Task: estimate the PBEsol+D3(BJ)+SOC result for BeRb$_{2}$Cs$_{2}$AsP (space group R3m, No. 160).
Answer: calculated minimum direct band gap 0.898 eV

Q: What does PBE0+SOC give for beta-TaNO (space group P2$_{1}$/c, No. 14) (+1.6% (010) biaxial strain, out-of-plane dimension fixed)?
A: The calculated minimum direct band gap is 4.048 eV.
Experimentally, unstrained TaNO (P21/c) has a smallest direct gap of 2.67 eV (powder, optical).

Q: What does N12 give for Ga3Bi3Te4Se2 (space group P-1) (remark: doubtful: the gap is so narrow that the bands may be crossed or inverted)?
A: The calculated minimum direct band gap is 0.089 eV.

Task: estimate the DFT-HSE06 result for tin diselenide (space group I$\bar{4}$2d, No. 122) (-3% axial strain in the [110] direction).
Answer: calculated minimum direct band gap 2.268 eV, strain energy E$_{s}$ 0.969 meV/atom and applied uniaxial stress (σ > 0 for tension) -0.309 GPa
Experiment gives SnSe2 (phase not stated) a smallest direct gap of 1.97 eV (single crystal, 77 K, allowed direct transitions, n-type, optical absorption).

Task: estimate the DFT-HSE06 result for Al5As3Sb2 (space group Imm2).
Answer: calculated minimum direct band gap 1.375 eV

Task: estimate the GW (G0W0 from PBEsol) result for Bi$_{2}$Cs$_{2}$O$_{5}$ (space group P1, No. 1).
Answer: calculated minimum direct band gap 2.929 eV

Task: estimate the DFT-HSE06 result for strontium nitride hydride (space group P$\bar{3}$m1, No. 164).
Answer: calculated minimum direct band gap 2.729 eV

Task: estimate the evGW0@r²SCAN result for MgZn3S4 (space group P3m1).
Answer: calculated minimum direct band gap 4.038 eV
When Zn0.75Mg0.25S (alloy, P63mc) is measured, the band gap is 3.95 eV (film, 300 K, optical transmission).